Calculated properties

Ba1 S4 Sr3 in Pm-3m, No. 221 was studied in DFT (PBEsol) (remark: doubtful: it includes the strain energy of another functional's geometry), where its mixing energy relative to SrS and BaS in the Fm-3m structure equals 27.99 meV per atom. The (10-11) surface plane of rhombohedral Sb (t_film = 18.0 Å) was studied in PBE+D3(BJ), where its work function Φ equals 4.5 eV. As measured, Sb (rhombohedral, R-3m) has a work function of 4.6 eV. The (11-20) surface plane of Hf1 N2 Nb1 in P-3m1, No. 164 (t_film = 4.5 Å) was studied in PET-OMat-S (machine-learned potential), where its surface energy σ equals 2.1 J m-2. The (11-20) surface plane of Na1 Nd1 S2 in R-3m, No. 166 (t_film = 4.1 Å) was studied in DFT (PBE), where its maximum atom-resolved spin moment equals 2.996 Bohr magnetons. Within MACE-MPA-0 (machine-learned potential), Ag3 Au5 Zn8 in Pm-3m, No. 221 is found to have a bulk modulus B_0 of 106 GPa. The (110) surface plane of Mg1 Pb4 S6 Sn1 in P2/m, No. 10 (t_film = 3.6 Å) was studied in HSE06 hybrid DFT, where its computed band gap equals 0.8 eV. Within DFT (PBEsol), neutral Si on the N site (SiN) (next to 2 Ge and 1 Si) in Ge3 N8 Si3 in P-6, No. 174 (28 atoms per supercell, pure elements as reference) is found to have a defect formation enthalpy ΔH_f of 5.7 eV. diamond cubic Si in Fd-3m, No. 227 was studied in PET-OMAD-S (machine-learned potential), where its G_VRH equals 50.73 GPa, its Hill-averaged Young's modulus equals 127.6 GPa, its elastic stiffness coefficient c11 equals 137.4 GPa, its elastic stiffness coefficient c12 equals 63.02 GPa and its elastic stiffness coefficient c44 equals 62.44 GPa. When Si (Fd-3m) is measured, the shear modulus is 65.97 GPa (298 K), the Young's modulus is 160 GPa (roughly), the C11 is 165.6 GPa (300 K), the C12 is 63.93 GPa (diamond, 298 K, p-type, 410 ohm cm, ultrasound) and the C44 is 79.6 GPa (single crystal, 298 K, adiabatic). The (100) surface of Cd3SeTe2 in I-4m2 (4.5 Å film) was studied in HSE06 hybrid DFT, where its computed band gap equals 2.6 eV. Within DFT (PBEsol), Ag1 Al9 Cu1 Ir1 in P4mm, No. 99 is found to have a density of states within about 0.4 eV of the Fermi energy of 0.333 states/eV per atom. Within DFT (PBEsol), a Mn substitutional on Hf (MnHf) in Hf1 Nb2 in P-3m1, No. 164 (dopant: Mn, 25%) is found to have a density of states within about 0.4 eV of the Fermi energy of 1.299 states/eV per atom. Within DFT (PBE), a (001) slab of Ca1 Si1 (approximately 10 Å thick) is found to have a work function Φ of 3.5 eV. The (100) surface of W2MoGe2Si4 in Fmm2 (4.6 Å film) was studied in r2SCAN meta-GGA, where its surface energy σ equals 2.0 J m-2. Ge1 Se2 Sn1 in Pmn2_1, No. 31 was studied in DFT-LDA, where its mean atomic volume equals 24 Å³ per atom. Within HSE03, a Cl substitutional on O (ClO) in lithium niobite (LiNbO2) (on 1 of 16 sublattice sites) is found to have a computed widest DOS gap near the Fermi level E_F of 1.582 eV, a computed energy gap between occupied and unoccupied states of 0.000 eV, a net spin magnetic moment per cell of 1 Bohr magnetons and a maximum atom-resolved spin moment of 0.206 Bohr magnetons. A P substitutional on S (PS) (site 3 of 3) in S3 Se1 W2 in P3m1, No. 156 (on 1 of 12 sublattice sites) was studied in DFT-LDA, where its computed widest DOS gap near the Fermi level E_F equals 0.714 eV and its computed energy gap between occupied and unoccupied states equals 0.000 eV. Within vdW-DF2, the (110) surface plane of beta-NiMn (t_film = 6.1 Å) is found to have a density of states within about 0.2 eV of the Fermi energy of 0.703 states/eV per atom, a spin polarisation near the Fermi level of -24.98 % and a maximum atom-resolved spin moment of 3.838 Bohr magnetons. The (11-20) surface of GaAl2Sb3 in P3m1 (8.7 Å film) was studied in SCAN, where its computed E_g^dir equals 1.319 eV. A sheet of WMoTe4 in Pmn21 (2 layers) was studied in optB88-vdW (remark: doubtful), where its work function Φ equals 4.6 eV. Within DFT (PBEsol), the (11-20) surface plane of Al1 N2 Sc1 in R-3m, No. 166 (t_film = 4.5 Å) is found to have a valence band maximum below the vacuum level of 3.6 eV. A two-dimensional structure of H1 Si4 was studied in optB86b-vdW, where its CBM depth below vacuum equals 3.9 eV. Al4 As1 Sb3 in P-43m, No. 215 was studied in r²SCAN+D3(BJ), where its electron effective mass equals 0.18 mₑ. Within r²SCAN+rVV10, the (11-20) surface plane of B1 P1 Ta2 in R-3m, No. 166 (t_film = 8.3 Å) is found to have a work function Φ of 4.5 eV. The (11-20) surface of InGaSb2 in P3m1 (6.8 Å film) was studied in SCAN, where its computed band gap equals 0.6 eV. When bulk Ga0.5In0.5Sb (alloy, F-43m) is measured, the band gap is 0.34 eV. As1 Ga3 P1 Sb1 in Imm2, No. 44 was studied in PET-OMat-S+D3(BJ) (machine-learned potential), where its E_form equals -0.2 eV per atom. Within DFT (PBEsol), O1 Ti1 in P6_3/mmc, No. 194 is found to have a density of states within about 0.4 eV of the Fermi energy of 0.434 states/eV per atom. The (10-10) surface plane of C14 Laves phase CaLi2 (t_film = 10.6 Å) was studied in vdW-DF-cx, where its density of states within about 0.2 eV of the Fermi energy equals 0.743 states/eV per atom. The (11-20) surface plane of Al2 Ga2 In1 Sb5 in R3m, No. 160 (t_film = 8.8 Å) was studied in DFT (PBEsol), where its mean NN distance equals 2.667 Å, its slab thickness between the outermost nuclei equals 7.725 Å and its shortest interatomic distance equals 2.632 Å. Within DFT-LDA, a (001) slab of N1 Y1 (~12 Å thick, outermost Y replaced by Lu) is found to have a work function Φ of 3.9 eV. A neutral vacancy on the N sublattice (VN) (next to 2 La and 4 Sc) in La1 N4 Sc3 in Cmmm, No. 65 (32 atoms per supercell, pure elements as reference) was studied in r2SCAN meta-GGA (remark: doubtful: it includes the strain energy of another functional's geometry), where its defect formation enthalpy ΔH_f equals 2.7 eV. C1 N1 Zr2 in R-3m, No. 166 was studied in DFT-LDA (remark: doubtful: it includes the strain energy of another functional's geometry), where its E_form equals -1.6 eV per atom. Zn substituting for Pt (next to 5 Ge, 4 Ni and 1 Si) in Pt2Ni2SiGe3 in Pm (1 in 8) was studied in r2SCAN meta-GGA, where its density of states within about 0.4 eV of the Fermi energy equals 0.329 states/eV per atom.